Simulation summary

Ga₃As₂Sb in Pmn2₁, no. 31, lattice parameters set to Al₃As₂Sb values | r2SCAN meta-GGA | calculated band gap: 0.17 eV
BiInO3 in R3c | DFT-LDA | calculated band gap: 3.02 eV
w-BN in P63mc, -1.2% uniaxial strain along [11-20] | TASK | calculated band gap: 6.17 eV [experimental value: unstrained BN (h-BN, P63/mmc): band gap = 5.97 eV (approximate)]
InGaPAs in P3m1, no. 156, +0.8% equibiaxial strain in (101̄0) | HSE06 hybrid DFT | calculated band gap: 0.70 eV
ScBiS in P4/nmm, no. 129 | HSE06 hybrid DFT | calculated band gap: 0.00 eV
KSbO₂ in C2/c, no. 15 | r2SCAN meta-GGA | calculated band gap: 2.30 eV
Zr4P2Se3S in Pm, -2.25% uniaxial strain along [100], other dimensions held | HSE06+D3(BJ) | calculated band gap: 0.00 eV
RuWO5 in Amm2 | HSE06 hybrid DFT | calculated band gap: 0.00 eV
TaAsSe in Pbcm | DFT (PBEsol) | calculated band gap: 0.00 eV
Cd₃GeI₈ in R3̄m, no. 166 | HSE06 hybrid DFT | calculated band gap: 2.46 eV
Cs₂LiSbBr₆ in Fm3̄m, no. 225 | SCAN+rVV10 | calculated band gap: 2.55 eV
Cd2Be2S3Se in Amm2, at 2.5 GPa | HSE06 hybrid DFT | calculated band gap: 2.60 eV
cubic double perovskite Sr₂AlTaO₆, (110)-plane biaxial strain: +3%, cell clamped out of plane | HSE06 hybrid DFT | calculated band gap: 4.99 eV
ordered Ga₀.₂₅In₀.₇₅As in P3̄m1, no. 164, +3% [11̄00]/[0001] shear strain | HSE06 hybrid DFT | calculated band gap: 0.00 eV [experimental value: unstrained Ga0.25In0.75As (alloy, F-43m): band gap = 0.57 eV (12 K, band-to-band photoluminescence peak)]
Ca4SSe3 in P4/mmm, on the lattice of Sr4SSe3 | GLLB-SC | calculated band gap: 4.85 eV
Ag₂B in Pnnm, no. 58, lattice parameters set to Pd₂B values | HSE06 hybrid DFT | calculated band gap: 0.00 eV
BaPtAu₄ in Cmmm, no. 65 | HSE12s | calculated band gap: 0.00 eV
CuSc₂CrO₆ in C2/m, no. 12 | DFT (PBEsol) | calculated band gap: 0.00 eV
HfSeH₂ in R3̄m, no. 166, -3% equibiaxial strain in (0001) | r²SCAN+D3(BJ) | calculated band gap: 0.65 eV
ordered PbSi₀.₂₅Ge₀.₇₅ in P3m1, no. 156 | HSE06 hybrid DFT | calculated band gap: 0.00 eV
CaMg₂P₂ in P3̄m1, no. 164, uniaxially strained by -3.6% along [0001], zero transverse strain | PBEsol+D3(BJ) | calculated band gap: 0.92 eV
RbNaLi₂Se₂ in P4mm, no. 99, lattice parameters set to RbNaLi₂S₂ values | DFT (PBEsol) | calculated band gap: 2.11 eV
HgZn₃SeTe₃ in Amm2, no. 38 | HSE06 hybrid DFT | calculated band gap: 0.93 eV
Pt₂Ag₅ in C2/m, no. 12 | HSEsol+SOC | calculated band gap: 0.00 eV